NbW2 (I4/mmm)
functional: DFT-r2SCAN
calculated band gap: 0.00 eV

LiCuBe6Al (R3m)
functional: DFT-r2SCAN
calculated band gap: 0.00 eV

Sc2S3 (Fddd), start: r²SCAN
functional: GW (G0W0 from r2SCAN)
calculated band gap: 2.43 eV
experiment: band gap = 2.8 eV

SiPN3 (Cc)
functional: DFT-r2SCAN
calculated band gap: 4.89 eV

AsOCl (P212121)
functional: DFT-HSE06
calculated band gap: 3.79 eV

Ca4BiO4 (I4/mmm)
functional: rev-vdW-DF2
calculated band gap: 0.00 eV

TiPtPb (F-43m)
functional: DFT-r2SCAN
calculated band gap: 0.86 eV

Cu6Cd3Sb4Se12 (R3)
functional: DFT-HSE06
calculated band gap: 0.95 eV

RbNbO3 (P4mm)
functional: DFT-r2SCAN
calculated band gap: 2.10 eV

MgGaAl2 (P4/mmm)
functional: r2SCAN+rVV10
calculated band gap: 0.00 eV

Sc2SnS4 (Fd-3m)
functional: DFT-HSE06
calculated band gap: 1.38 eV

ordered Ca3Al2Sb3.5As0.5 (Pm)
functional: DFT-r2SCAN
calculated band gap: 0.58 eV

Sn9W4Se4S19 (P3)
functional: HSE06+D3
calculated band gap: 0.73 eV

Zn5Be3Te8 (P-4)
functional: DFT-HSE06
calculated band gap: 2.76 eV

CuZnAuSiTe4 (I-4)
functional: DFT-HSE06
calculated band gap: 1.12 eV

NaLiBeF4 (I-4)
functional: DFT-HSE06
calculated band gap: 9.76 eV

Ag2RhIrS4 (P-3m1)
functional: DFT-HSE06
calculated band gap: 1.76 eV

ZnGeN2 (I-42d)
functional: TASK
calculated band gap: 2.62 eV
experiment: ZnGeN2 (Pna21): band gap = 3.2 eV (powder, diffuse reflectance at room temperature)

LaYN2 (R-3m)
functional: DFT-HSE06
calculated band gap: 1.03 eV

MgZn2O3 (Cmc21)
functional: DFT-HSE06
calculated band gap: 3.41 eV
experiment: MgZn2O3 (alloy, P63mc): band gap = 3.99 eV (film, optical transmission)

BeB6C (C2/m)
functional: DFT-r2SCAN
calculated band gap: 1.35 eV

In2SiCl6 (Fm-3m), start: r²SCAN
functional: GW (G0W0 from r2SCAN)
calculated band gap: 4.20 eV

RuI3 (Pmmn)
functional: DFT-HSE06
calculated band gap: 1.03 eV

Ag3Cd3In (Ama2)
functional: DFT-PBEsol
calculated band gap: 0.00 eV